Task: estimate the derived from HSE06 and from r²SCAN's bands fitted to HSE06's (with spin-orbit coupling) result for K<sub>2</sub>Si<sub>4</sub>O<sub>9</sub> (P6<sub>3</sub>/m, hexagonal) (temperature: 300, bands: hse06, carriers: holes, doping: 19).
Answer: calculated E<sub>g</sub> (with SOC) 6.65 eV

Q: What does derived from HSE06 and from r²SCAN's bands fitted to HSE06's (with spin-orbit coupling) give for wurtzite BeO (temperature: 300, bands: hse06, carriers: holes, doping: 19)?
A: The calculated E<sub>g</sub> (with SOC) is 9.57 eV.
In the lab, it shows a band gap of 10.6 eV (wurtzite).

Q: What does derived from HSE06 and from r²SCAN's bands fitted to HSE06's (with spin-orbit coupling) give for Cs2LiBiBr6 (P-3m1) (temperature: 300, bands: hse06, carriers: holes, doping: 19)?
A: The calculated E<sub>g</sub> (with SOC) is 3.04 eV.

Task: estimate the r²SCAN's bands with HSE06's correction to the gap (with spin-orbit coupling) result for wurtsalt ZnZrN<sub>2</sub> (P3m1, trigonal) (temperature: 300, carriers: holes, doping: 19).
Answer: calculated E<sub>g</sub> (with SOC) 3.20 eV

Task: estimate the r²SCAN's bands with HSE06's correction to the gap (with spin-orbit coupling) result for chalcopyrite-type ZnSiP<sub>2</sub> (temperature: 300, carriers: electrons, doping: 19).
Answer: calculated E<sub>g</sub> (with SOC) 1.96 eV
When ZnSiP2 (I-42d) is measured, the band gap is 2.08 eV (300 K, pseudodirect, reflectance spectra).

Task: estimate the derived from HSE06 and from r²SCAN's bands fitted to HSE06's (with spin-orbit coupling) result for AgBI4 (I-4) (temperature: 300, bands: hse06, carriers: holes, doping: 19).
Answer: calculated E<sub>g</sub> (with SOC) 3.45 eV

Task: estimate the derived from HSE06 and from r²SCAN's bands with HSE06's correction to the gap (with spin-orbit coupling) result for Tm<sub>2</sub>O<sub>2</sub>S (P-3m1, trigonal) (remark: 4f levels left out).
Answer: calculated E<sub>g</sub> (with SOC) 4.08 eV

Task: estimate the derived from HSE06 and from r²SCAN's bands fitted to HSE06's (with spin-orbit coupling) result for PdPtSeBr<sub>2</sub> (Cm, monoclinic) (temperature: 300, bands: hse06, carriers: electrons, doping: 19).
Answer: calculated E<sub>g</sub> (with SOC) 1.44 eV

Q: What does derived from HSE06 and from r²SCAN's bands fitted to HSE06's (with spin-orbit coupling) give for YHSe (P-6m2, hexagonal)?
A: The calculated E<sub>g</sub> (with SOC) is 2.27 eV.

Q: What does r²SCAN's bands with HSE06's correction to the gap (with spin-orbit coupling) give for AgAlTe2 (P-4m2) (temperature: 300, carriers: holes, doping: 19)?
A: The calculated E<sub>g</sub> (with SOC) is 1.29 eV.
Experiment gives AgAlTe2 (I-42d) a band gap of 2.35 eV.

Task: estimate the r²SCAN's bands with HSE06's correction to the gap (with spin-orbit coupling) result for MgIBr (P3m1, trigonal) (temperature: 300, carriers: holes, doping: 19).
Answer: calculated E<sub>g</sub> (with SOC) 3.89 eV

Task: estimate the derived from HSE06+D3 and from r²SCAN's bands fitted to HSE06's (with spin-orbit coupling) result for MoSeS (P6<sub>3</sub>mc, hexagonal) (temperature: 300, bands: hse06, carriers: holes, doping: 19).
Answer: calculated E<sub>g</sub> (with SOC) 1.09 eV
In the lab, MoSeS (P3m1) shows an optical gap of 1.78 eV (film, 1 layer, 0 K, photoluminescence of the neutral exciton).

Q: What does derived from HSE06 and from r²SCAN's bands fitted to HSE06's (with spin-orbit coupling) give for Na<sub>3</sub>Sc<sub>7</sub>S<sub>12</sub> (C2/m, monoclinic) (temperature: 300, bands: hse06, carriers: holes, doping: 19)?
A: The calculated E<sub>g</sub> (with SOC) is 2.29 eV.

Task: estimate the derived from HSE06 and from r²SCAN's bands fitted to HSE06's (with spin-orbit coupling) result for Na<sub>2</sub>ZnS<sub>2</sub> (Ibam, orthorhombic) (temperature: 300, bands: hse06, carriers: holes, doping: 19).
Answer: calculated E<sub>g</sub> (with SOC) 3.47 eV

Q: What does derived from HSE06 and from r²SCAN's bands fitted to HSE06's (with spin-orbit coupling) give for Mg2GeO4 (P4122) (temperature: 300, bands: hse06, carriers: electrons, doping: 19)?
A: The calculated E<sub>g</sub> (with SOC) is 5.70 eV.
In experiments on Mg2GeO4 (spinel, Fd-3m), the optical gap is 5.1 eV (film, spectroscopic ellipsometry).

Q: What does derived from HSE06+D3 and from r²SCAN's bands fitted to HSE06's (with spin-orbit coupling) give for SnSe2 (R-3m) (temperature: 300, bands: hse06, carriers: electrons, doping: 19)?
A: The calculated E<sub>g</sub> (with SOC) is 0.77 eV.
When SnSe2 (P-3m1) is measured, the band gap is 1.02 eV.

Task: estimate the r²SCAN's bands with HSE06's correction to the gap (with spin-orbit coupling) result for KAgCl<sub>2</sub> (P4/mmm, tetragonal) (temperature: 300, carriers: holes, doping: 19).
Answer: calculated E<sub>g</sub> (with SOC) 1.53 eV

Q: What does derived from HSE06 and from r²SCAN's bands fitted to HSE06's (with spin-orbit coupling) give for NbCl<sub>4</sub> (C2/m, monoclinic)?
A: The calculated E<sub>g</sub> (with SOC) is 2.02 eV.

Q: What does derived from HSE06 and from r²SCAN's bands fitted to HSE06's (with spin-orbit coupling) give for CuZn<sub>2</sub>AlS<sub>4</sub> (I-42m, tetragonal) (temperature: 300, bands: hse06, carriers: holes, doping: 19)?
A: The calculated E<sub>g</sub> (with SOC) is 3.08 eV.

Q: What does derived from HSE06+D3 and from r²SCAN's bands with HSE06+D3's correction to the gap (with spin-orbit coupling) give for Ca<sub>2</sub>MgTe<sub>2</sub>I<sub>2</sub> (R-3m, rhombohedral) (temperature: 300, carriers: holes, doping: 19)?
A: The calculated E<sub>g</sub> (with SOC) is 2.81 eV.